Computed values

Zn₁₀SSe₈Te in Cm, No. 8, under biaxial strain of -2% in the (001) plane by DFT (PBEsol) => effective mass of electrons 0.10 m₀
WMo₃N₄ in P6̄m2, No. 187 by DFT (PBE) => cell volume per atom 10.1 Å3/atom
cadmium metasilicate in Cm, No. 8 by DFT (PBEsol) => density 5.673 g/cm³, average nearest-neighbor distance ⟨dNN⟩ 1.799 Å, lattice parameter along the a axis 15.07 Å, b lattice parameter 2.870 Å, c 5.123 Å, interaxial angle β in the conventional cell 94.89 deg; vs experiment: CdSiO3 (phase not stated): density = 4.928 g/cm³
wurtzite germanium carbide, at p = 4.5 GPa by DFT (PBEsol) => ΔV/V0 -2.274 %
YGa₂AlN₄ in Pm, No. 6 by PET-OMat-S (machine-learned potential) => cell volume per atom 13.0 Å3/atom
Co₇FeNi₈ in Fmmm, No. 69 by MACE-MPA-0 (machine-learned potential) => frequency of the lowest Γ-point optical mode (negative values denote imaginary frequencies) 110.7 cm-1
Sc₇AlN₈ in C2/m, No. 12, uniaxial [010] strain of +1.5%, laterally clamped by DFT (PBEsol) => E_strain 3.288 meV atom⁻¹, applied uniaxial stress (σ > 0 for tension) 6.388 GPa
Zn₄S₃Se in P3m1, No. 156, [0001] axis strained uniaxially by +1% by PET-MAD-S 1.6 (machine-learned potential) => cell volume per atom 20.5 Å3/atom
CsLuS₂ in P6₃/mmc, No. 194 by DFT (PBEsol) => lattice parameter along the a axis 3.953 Å, c 15.79 Å, density 5.781 g/cm³, average nearest-neighbor distance ⟨dNN⟩ 2.870 Å, minimum first-shell coordination distance d_min of Cs 3.397 Å, maximum first-shell bond length around cesium 3.397 Å; vs experiment: a = 3.98 Å
Ca₂Mg₂Fe₉O₁₇ in P1, No. 1 by PBE+U => E_form -2.08 eV atom⁻¹
Cu₂GaAlS₄ in I4̄, No. 82 by PBE+D3(BJ) => calculated E_gap 1.01 eV
BaCu in P6₃/mmc, No. 194, under biaxial strain of +1.2% in the (112̄0) plane by DFT (PBE) => near-Fermi-level density of states (DOS, window half-width ≈ 0.2 eV) 0.666 states/eV per atom, E_strain 1.046 meV atom⁻¹, average in-plane stress (σxx + σyy)/2 (tensile > 0) 0.397 GPa
Sr₂SnRuO₆ in C2/m, No. 12 by DFT (PBEsol) => E_form -2.06 eV atom⁻¹
Al₆P₅As in P3m1, No. 156, at p = 1 GPa by HSE06@PBE => calculated Eg (direct) 3.014 eV
Mg₂GeSiO₆ in R3, No. 146 by MACE-MPA-0 (machine-learned potential) => frequency of the lowest Γ-point optical mode (negative values denote imaginary frequencies) 227.9 cm-1
Ti₂NbCo₈Cu in Pmm2, No. 25, under biaxial strain of -1% in the (001) plane by DFT (PBEsol) => near-Fermi-level density of states (DOS, window half-width ≈ 0.4 eV) 1.327 states/eV per atom, E_strain 2.802 meV atom⁻¹, average in-plane stress (σxx + σyy)/2 (tensile > 0) -3.854 GPa
Zr₃GeO₈ in Pmmm, No. 47, [010] axis strained uniaxially by +1% by LAK => calculated Eg (direct) 1.959 eV
SnSi₃O₈ in C2, No. 5 by DFT (r2SCAN) (remark: doubtful: it includes the strain energy of another functional's geometry) => E_form -2.64 eV atom⁻¹
ilmenite-type MgGeO3 in R-3 by PBEsol0 => calculated E_gap 6.49 eV; vs experiment: MgGeO3 (Pbca): optical gap = 5.68 eV (polycrystal, 295 K, diffuse reflectance)
Sc₃In₂N₅ in R3̄m, No. 166, under biaxial strain of +0.75% in the (0001) plane by MACE-MPA-0+D3(BJ) (machine-learned potential) (remark: without LO-TO splitting) => maximum zone-center phonon frequency (no LO-TO splitting) 562 cm-1
SnSiN₂O in Cc, No. 9 by MACE-MPA-0 (machine-learned potential) => E_form -1.00 eV atom⁻¹
AgAlGe₂O₆ in R3̄, No. 148 by DFT (PBEsol) => cell volume per atom 12.5 Å3/atom
Bi₅SbSeTe₈, freestanding sheet, biaxially strained in plane by +2% by DFT (PBE) => VBM depth below vacuum 5.37 eV
WMoS₂Se₂, freestanding sheet, biaxially strained in plane by +1.5% by HSE06@PBE => calculated Eg (direct) 2.000 eV